DFT results

With r2SCANh, we obtain for monoclinic TlTaO₄ (P2/c, no. 13) (remark: without LO-TO splitting) a top zone-centre optical mode of 804 cm-1.
With Boltzmann equation in r2SCAN+U, we obtain for Sr2FeSbO6 (P21/c) (temperature: 300) (remark: without scattering by spins) a κl,avg at T = 300 K from r²SCAN+U of 2.96 W/m·K, a smallest principal value of the lattice thermal conductivity tensor at 300 K from the Boltzmann transport equation with r²SCAN+U of 2.55 W/m·K and a κ_lat anisotropy ratio (max/min) at 300 K from BTE calculations using r2SCAN with a Hubbard U correction of 1.32.
With linear response in r2SCAN, we obtain for orthorhombic titanium diarsenide (Pnnm, no. 58) an electron-phonon coupling strength of 0.19.
With r2SCAN, we obtain for orthorhombic BiCu₃O₆ (Cmmm, no. 65) a net magnetization of 0.40 Bohr magnetons per atom.
With Boltzmann equation in r2SCAN, with In's mass set to 63.5, we obtain for roquesite (copper indium sulfide) (temperature: 300, mass of: In, mass: 63.5) an orientation-averaged phonon thermal conductivity at 300 K from the Boltzmann transport equation using r²SCAN and a modified mass for one element of 7.40 W/m·K, a lattice thermal conductivity along the most conductive direction at 300 K (BTE, r2SCAN, atomic mass of one element changed) of 7.69 W/m·K, a lattice thermal conductivity along the least conductive direction at 300 K (BTE, r2SCAN, one element's atomic mass modified) of 7.25 W/m·K, a κ_lat anisotropy ratio (max/min) at 300 K from the r2SCAN phonon BTE with mass substitution on a single element of 1.06, an orientationally averaged lattice thermal conductivity κl at 300 K with monoisotopic elements and mass substitution on one species (Peierls–Boltzmann equation, r2SCAN) of 7.43 W/m·K and a mean relative phonon linewidth at 300 K (BTE, r2SCAN, one element's mass changed) of 2.87 %.
With Boltzmann equation in r2SCAN, we obtain for tetragonal Ag₂MgGeTe₄ (I4̄2m, no. 121) a fraction of the phonon thermal conductivity carried by interband tunneling at 300 K (r2SCAN BTE) of 8.66 %, a r2SCAN Boltzmann-transport lattice thermal conductivity anisotropy (highest/lowest direction) at 300 K of 1.41, a lattice thermal conductivity along the least conductive direction at 300 K (BTE, r2SCAN) of 0.88 W/m·K, a ⟨Γ/ω⟩ (phonon BTE, r2SCAN, 300 K) of 4.30 % and a directionally averaged lattice contribution to the thermal conductivity at 300 K (DFT, r2SCAN) of 1.1 W/m·K.
In the lab, Hf (P63/mmc) shows a shear modulus of 55.8 GPa (single crystal, Hill average of measured single-crystal constants). In the lab, Hf (alpha, hcp, P63/mmc) shows a Young's modulus of 137 GPa (293 K). With r2SCAN, we obtain for omega-hafnium a G of 69 GPa and a modulus of elasticity of 171 GPa.
With r2SCAN+rVV10, we obtain for orthorhombic AgMgGaTe₃ (C222₁, no. 20) (temperature: 300) a largest principal value of the r2SCAN BTE lattice thermal conductivity tensor at 300 K of 2.01 W/m·K, a directionally averaged lattice thermal conductivity κl at 300 K for a monoisotopic composition (Peierls–Boltzmann equation, r2SCAN) of 1.79 W/m·K, a τ_4ph⁻¹/τ_tot⁻¹ for heat-carrying modes (r2SCAN-BTE, T = 300 K) of 21.9 %, a cutoff MFP giving half of the total lattice thermal conductivity at 300 K by the BTE with the r2SCAN meta-GGA of 73.0 nm, a κ_lat along the a axis at 300 K from the phonon Boltzmann equation in r2SCAN of 1.40 W/m·K and a b-axis κl at T = 300 K obtained by solving the BTE with the r²SCAN functional of 1.90 W/m·K.